Calculated properties

crystal  space group  case  functional  result  observed
L10 iron palladium  -  (001)-layered antiferromagnetic order  PBEsol  cell volume per atom 13.2 A^3/atom  -
4H-lead iodide  P63mc  -  GW (G0W0@PBE)  computed minimum direct band gap 3.010 eV  PbI2 (P63mc): band gap = 2.54 eV (nanostructure, 6 nm, 4 K, band-edge exciton photoluminescence peak wavelength)
Ni11Ge2Se4  P4mm  +2.4% biaxial strain in the (001) plane  LDA  near-Fermi-level density of states (DOS, window half-width ≈ 0.4 eV) 0.744 states/eV per atom  -
AgZn2GaS4  Pmn21  -  PBEsol  reciprocal of the direction-averaged inverse hole effective mass 0.448 m0  -
cobalt aluminate  Fd-3m  (001) plane strained biaxially by +3.6%, remaining dimensions unchanged  PET-OMat-S (machine-learned potential)  min. optical phonon freq. at Γ (imag. as negative) 171.8 cm^-1  -
ordered Ga0.5Al0.5Sb0.25As0.75  Cm  (010)-plane biaxial strain: +1.5%  GFN1-xTB (tight binding)  E(ε) − E(0) 3.746 meV/atom; mean biaxial stress (tension positive) 1.665 GPa  -
BaLuV2O6  Cmmm  -  PBE+U  net magnetic moment μ 0.00 μB/atom  -
GdCo2Si2  I4/mmm  -2.4% uniaxial strain along [001]  PBE  cell volume per atom 14.7 A^3/atom  -
α-Ti  P63/mmc  -  r2SCAN  cell volume per atom 17.4 A^3/atom  volume = 17.66 Å³/atom (diffraction)
indium monosulfide  -  2D form, in-plane uniaxial ε = +0.75%, ⊥ shortest lattice translation  HSE06@PBE  E_vac − E_CBM 4.48 eV  -
ordered Sn0.125Si0.875  P-4m2  -  PBEsol  elastic modulus C33 138.4 GPa; elastic modulus C44 63.20 GPa; ν (Hill average) 0.241; Vickers hardness predicted by an empirical model 7.988 GPa; polycrystalline P-wave velocity 7.158 km s⁻¹; polycrystalline shear wave velocity 4.183 km s⁻¹  -
ordered W0.5Mo0.5SSe  -  2D form  PBEsol  IP 5.51 eV  -
4H-tin disulfide  -  -  PBE+D3(BJ)  compression modulus 36 GPa  SnS2 (P-3m1): bulk modulus = 27.9 GPa
intermetallic MnFeCo  I4mm  +1% uniaxial deformation along [100]  MEAM (force field)  E(ε) − E(0) 0.139 meV/atom; longitudinal stress in uniaxial tension (+) or compression (−) 0.377 GPa  -
lead palladium arsenide Pb2Pd3As  R-3m  -  PBE  ΔEf -0.25 eV atom⁻¹  -
h-BN  P63/mmc  +1.5% uniaxial strain along [1-100]  LDA  cell volume per atom 8.9 A^3/atom  unstrained BN (P63/mmc): volume = 9.04 Å³/atom (diffraction)